cobalt(II) oxide (Cmc2_1, orthorhombic) / DFT (PBEsol) / average volume per atom: 10.5 Å3/atom; vs observed: CoO (Fm-3m): volume = 9.68 Å³/atom (diffraction)
tetragonal barium titanate (P4mm, tetragonal), uniaxially strained by +0.5% along [100] / DFT (PBE) / average volume per atom: 13.4 Å3/atom; vs observed: unstrained BaTiO3 (P4mm): volume = 12.85 Å³/atom (diffraction)
Pt6AgZn (P4/mmm, tetragonal), uniaxially strained by +1% along [100] / PET-OMAD-S (machine-learned potential) / average volume per atom: 14.9 Å3/atom
SrHfZn2 (P4/mmm, tetragonal) / SevenNet-0 (machine-learned potential) / average volume per atom: 23.2 Å3/atom
MnFeCo (I4mm, tetragonal), uniaxially strained by -2% along [100] / MEAM (force field) / average volume per atom: 11.6 Å3/atom
Sc3SbSe3Te3 (Pm, monoclinic) / DFT-LDA / average volume per atom: 26.5 Å3/atom
gallium selenide (P6_3/mmc, hexagonal), from an initial WZ structure / r²SCAN+D3(BJ) / average volume per atom: 24.1 Å3/atom; vs observed: GaSe (P-6m2): volume = 24.14 Å³/atom (diffraction)
indium germanate (Fd-3m, cubic) / r²SCAN+D3(BJ) / average volume per atom: 10.5 Å3/atom; vs observed: In2Ge2O7 (C2/m): volume = 12.54 Å³/atom (diffraction)
GdNb2Fe10 (Immm, orthorhombic) / PBE+U / average volume per atom: 13.8 Å3/atom
ZrV5CN5 (P3m1) / PET-MAD-S 1.6 (machine-learned potential) / average volume per atom: 9.1 Å3/atom
theophrastite (H2NiO2), +1.5% (0001) biaxial strain / vdW-DF-C09 / average volume per atom: 7.3 Å3/atom; vs observed: unstrained H2NiO2 (P-3m1): volume = 7.80 Å³/atom (293 K, diffraction)
Sc2Au2Sn (P4/mbm) / DFT (r2SCAN) / average volume per atom: 20.4 Å3/atom
vanadium(III) oxychloride (Pmmn, orthorhombic) / r²SCAN+D3(BJ) / average volume per atom: 16.3 Å3/atom; vs observed: volume = 16.44 Å³/atom (diffraction)
Al4P2AsSb (Amm2) / GFN1-xTB (tight binding) / average volume per atom: 22.2 Å3/atom
cubic perovskite CaSnO3 (Pm-3m), at 4 GPa / DFT (r2SCAN) / average volume per atom: 12.7 Å3/atom; vs observed: CaSnO3 (Pm-3m) at ambient pressure: volume = 10.97 Å³/atom (diffraction)
CuPt-ordered Ga0.5Al0.5As (R3m, rhombohedral) / PET-OMAD-S (machine-learned potential) / average volume per atom: 23.3 Å3/atom
NbWMo (Fmm2, orthorhombic) / DFT (PBEsol) / average volume per atom: 16.1 Å3/atom
ordered AlP0.25As0.75 (Cc, monoclinic) / PET-OMAD-S (machine-learned potential) / average volume per atom: 22.2 Å3/atom
Sn4Si4C5Ge3 (P3m1, trigonal) / rev-vdW-DF2 / average volume per atom: 17.4 Å3/atom
MgZn (P-6m2) / DFT-LDA / average volume per atom: 17.0 Å3/atom
Tl3AsO3 (R3m, rhombohedral) / DFT (PBEsol) / average volume per atom: 20.0 Å3/atom
ordered Hf0.5Ti0.5N (P4/mmm, tetragonal) / WC / average volume per atom: 10.6 Å3/atom
In5Bi3 (I4/mcm, tetragonal) / DFT (r2SCAN) / average volume per atom: 28.9 Å3/atom
FeB-type titanium monosilicide (Pnma, orthorhombic), uniaxially strained by +0.5% along [010] / DFT (PBEsol) / average volume per atom: 14.5 Å3/atom
rock-salt ScS (Fm-3m), +0.75% biaxial strain in the (110) plane / DFT (PBEsol) / average volume per atom: 17.3 Å3/atom; vs observed: unstrained ScS (Fm-3m): volume = 17.23 Å³/atom (diffraction)
ScGaAl2P4 (P4/mmm, tetragonal) / MACE-MPA-0 (machine-learned potential) / average volume per atom: 17.1 Å3/atom
Nb5P6 (P6_3/mcm, hexagonal) / DFT (r2SCAN) / average volume per atom: 17.0 Å3/atom
LuGaGe (P-6m2) / MACE-MPA-0 (machine-learned potential) / average volume per atom: 19.6 Å3/atom
Ga3YN4 (Cm, monoclinic) / DFT (PBEsol) / average volume per atom: 12.9 Å3/atom
WMo2VS8 (Imm2, orthorhombic) / rev-vdW-DF2 / average volume per atom: 17.6 Å3/atom
Ti3ReSe8 (P-6m2, hexagonal), under 0.5 GPa pressure / GFN1-xTB (tight binding) (remark: doubtful: it relaxed to a cell whose proportions differ from the given one's by over 8%) / average volume per atom: 18.8 Å3/atom
Ba3ZrTi2O9 (P4mm, tetragonal) / DFT (r2SCAN) / average volume per atom: 13.5 Å3/atom